DFT results

M'-YTaO4 (space group P2/c) by DFT (PBEsol) -> volume 12.0 A^3/atom; vs measured: volume 12.22 Å³/atom (diffraction)
h-LuFeO3 (space group P63cm, #185), uniaxially strained by -1.6% along [0001] by CHGNet 0.3.0 (machine-learned potential) -> volume 12.2 A^3/atom; vs measured: unstrained LuFeO3 (Pnma): volume 10.94 Å³/atom (diffraction)
Mo3RuCo2Si3 (space group P3m1, #156) by DFT (PBE) -> volume 15.1 A^3/atom
Fe5Co6Pt2Cu (space group P4mm, #99) by PET-OMat-S (machine-learned potential) -> volume 12.1 A^3/atom
In3Ga2AsSb4 (space group R3m, #160), (0001) in-plane biaxial strain of -1.6% by MACE-MPA-0 (machine-learned potential) -> volume 31.8 A^3/atom
A15 Nb3Ir by DFT (PBEsol) -> volume 16.7 A^3/atom; vs measured: volume 16.92 Å³/atom (diffraction)
Mg7PbSe6Te2 (space group Amm2, #38), uniaxially strained by +2.4% along [001] by DFT (PBEsol) -> volume 29.3 A^3/atom
ZnTe (space group F-43m) by r²SCAN+D3(BJ) -> volume 27.8 A^3/atom; vs measured: volume 28.08 Å³/atom (diffraction)
zinc blende AlAs, (001) in-plane biaxial strain of +0.5% by DFT (PBE) -> volume 23.7 A^3/atom; vs measured: unstrained AlAs (F-43m): volume 22.67 Å³/atom (diffraction)
YLuAl2O6 (space group I-42m, #121) by DFT (PBE) -> volume 10.1 A^3/atom
PtInGa (space group F-43m, #216) by r2SCAN meta-GGA -> volume 19.8 A^3/atom
GeSi9 (space group I-4, #82) by SevenNet-0 (machine-learned potential) -> volume 20.7 A^3/atom
VW2MoSi8 (space group P2/m, #10), (010) in-plane biaxial strain of -1% by DFT (PBE) -> volume 13.3 A^3/atom
In2TeSe (space group Cm, #8), uniaxially strained by -0.8% along [100] by PBE+D3(BJ) -> volume 32.3 A^3/atom
HfSSe (space group P-3m1, #164) by r²SCAN+rVV10 -> volume 23.7 A^3/atom
B1 MgTe, relaxed from P3221 by DFT-LDA -> volume 25.5 A^3/atom; vs measured: MgTe (P63mc): volume 32.42 Å³/atom (diffraction)
Ta2NbC3 (space group Amm2) by DFT (PBEsol) -> volume 11.3 A^3/atom
orthorhombic NiGe, (001) in-plane biaxial strain of +1.5% by DFT (PBE) -> volume 13.9 A^3/atom; vs measured: unstrained NiGe (Pnma): volume 13.40 Å³/atom (diffraction)
Sr2TiHfO6 (space group Amm2, #38) by PET-OMAD-S+D3(BJ) (machine-learned potential) -> volume 12.7 A^3/atom
InGaNAs (space group R3m), -2% uniaxial strain along [0001] by DFT (PBE) -> volume 19.5 A^3/atom
TiTaRu2 (space group P4/mmm, #123), uniaxially strained by -0.5% along [001] by DFT (PBE) -> volume 15.2 A^3/atom
Cs2SnI6 double perovskite, (110) in-plane biaxial strain of +0.5% by MACE-MPA-0 (machine-learned potential) -> volume 48.5 A^3/atom; vs measured: unstrained Cs2SnI6 (Fm-3m): volume 43.67 Å³/atom (293 K, diffraction)
ScGaAl2O6 (space group R3, #146) by SevenNet-0 (machine-learned potential) -> volume 9.8 A^3/atom
Sn3N4 (space group P31c, #159) by DFT (PBEsol) -> volume 16.9 A^3/atom